PBEsol+U gives rutile manganese(II) fluoride (001) (P42/mnm) (film thickness 8.3 Å) (remark: not the ground state) an electron affinity of 2.4 eV.
PBE+D3(BJ) predicts that a sheet of WMoSe4 (Pmmn) (4 layers) has an electron affinity of 4.0 eV.
PBE gives the (010) surface of WMoSi4 (Cmmm) (3.9 Å film) a mean distance to the nearest neighbour of 2.514 Å, a distance between the film's outermost nuclei of 2.474 Å and a shortest distance between two atoms of 2.474 Å.
PBEsol predicts that the neutral O vacancy (site 3 of 4) in Fe2TeSO8F2 (C2) (simulation box of 28 atoms) has a mean outward shift of the defect site's first shell of neighbours of -0.021 Å and a largest shift of a host atom of 0.286 Å.
PBEsol predicts that Cu2NI (100) (C2) (film thickness 7.0 Å) (remark: doubtful) has a work function of 5.4 eV.
As measured, In0.5Ga0.5N (alloy, wurtzite, P63mc) has a band gap of 1.75 eV (film, 295 K, optical absorption). PBEsol+D3(BJ) predicts that a neutral native In interstitial in ordered In0.5Ga0.5N (R3m) (simulation box of 28 atoms) has a calculated widest gap near the Fermi level of 0.393 eV and a calculated gap between filled and empty levels of 0.000 eV.
HSE06@PBE predicts that a P atom occupying an O lattice site (site 4 of 4) in ordered YTa0.5Nb0.5O4 (C2) (sublattice concentration 1/16) (remark: doubtful) has a calculated widest gap near the Fermi level of 1.232 eV.
PBE predicts that PbSnNb6 (Pm-3) has a volume of 19 Å³ per atom.
rSCAN predicts that Fe4AlGaO8 (F-43m) has a net magnetic moment of 1.3 μB per atom.
r²SCAN predicts that the neutral Mg vacancy in CuMgO3 (R-3) (simulation box of 40 atoms) has a calculated gap between filled and empty levels of 0.000 eV.
r²SCAN+D3(BJ) predicts that the (010) surface of sinoite (disilicon dinitride oxide) (film thickness 5.5 Å) (remark: doubtful: it includes the strain energy of another functional's geometry) has a surface energy of 2.4 J/m².
In experiments on CrBr3 (R-3), the optical gap is 1.48 eV (1.6 K, photoluminescence). LDA gives rhombohedral chromium tribromide a calculated band gap of 1.1 eV.